| Compound | Space group | System | experiment | Functional | Result |
|---|---|---|---|---|---|
| Ba2GaNbO6 (barium gallium niobium oxide) | P4/mmm | -0.8% strain applied along the [100] axis | - | r²SCAN | theoretical smallest direct gap 1.525 eV |
| Au-Cu compound AuCu | Pm-3m | - | AuCu (P4/mmm): volume = 14.39 Å³/atom (diffraction) | HSE06 | volume per atom 14.8 Å³/atom |
| VZrS2Se2 | C2/m | - | - | r2SCAN+D3(BJ) | D_calc 4.612 g cm⁻³; average nearest-neighbor distance ⟨d_NN⟩ 2.480 angstrom; lattice parameter along the a axis 13.32 angstrom; cell length b 3.536 angstrom; c 6.121 angstrom; lattice parameter β (conventional cell) 114.5 ° |
| hexagonal BN | - | +1.5% strain applied along the [1-100] axis | unstrained BN (hexagonal (α-BN), P63/mmc): band gap = 6.0 eV (approximate) | GW (G0W0@PBE) | theoretical band gap 5.01 eV |
| Pb2HgZn2Se5 (lead mercury zinc selenide) | R3m | - | - | HSE06 | theoretical band gap 0.53 eV |
| FeSi-type ZrSb | - | - | - | HSE06 | density of states N(E) averaged over approximately E_F ± 0.2 eV 0.329 states/eV per atom; Hill shear modulus 67.54 GPa; E_VRH 169.6 GPa; elastic constant C11 230.4 GPa; elastic constant C12 58.25 GPa; elastic constant C44 57.41 GPa |
| Sc-Pd-Zn-Ga compound ScPd4ZnGa2 | I-4m2 | - | - | r²SCAN | volume per atom 15.1 Å³/atom |
| γ-Ge3N4 | - | ε_biax = -1.6% in the (110) plane | unstrained Ge3N4 (Fd-3m): refractive index = 2.4 (Brillouin scattering combined with laser ultrasonics) | HSE06 | photon energy at which the absorption coefficient reaches 10 μm⁻¹ 5.515 eV; 589 nm reflectivity 16.06 %; refractive index at 589 nm 2.337; absorption index k at 589 nm 0.000; refractive index at 193 nm 2.976; absorption index k at 193 nm 0.419 |
| B2SbAs | Cm | Cm site ordering, fraction of unlike pairs = 56% | - | r²SCAN | E_rel (reference: Cm ordering, 44% unlike pairs) -11.12 meV/atom |
| Ga6NP5 | P3m1 | - | - | PET-OMat-S (machine-learned potential) | ΔE_f -0.32 eV/atom |
| Sr2AuZn2Sb3 | P63/mmc | at 0.5 GPa | - | CHGNet 0.3.0 (machine-learned potential) | volume per atom 28.1 Å³/atom |
| SrAlO3 (strontium aluminum oxide) | Pm-3m | - | - | r²SCAN | D_calc 4.933 g cm⁻³; average nearest-neighbor distance ⟨d_NN⟩ 2.056 angstrom; lattice parameter along the a axis 3.797 angstrom; mean distance d_avg of the 6 nearest atoms from the Al site 1.898 angstrom |
| MgScAlTe4 (magnesium scandium aluminum telluride) | I-4 | ε = +1% along [110], all other strain components zero | - | PBEsol | strain energy 0.430 meV/atom; uniaxial stress σ (positive in tension) 0.437 GPa |
| LaAlH6 (lanthanum aluminum hydride) | R-3m | - | - | PET-OMat-S (machine-learned potential) | volume per atom 9.4 Å³/atom |
| Cd6S2SeTe3 | P3m1 | +1% uniaxial strain along [0001] | - | SOGGA11-X | theoretical smallest direct gap 2.467 eV |
| C6HI2N3O6 | C2 | - | - | PBE0 | theoretical band gap 3.77 eV |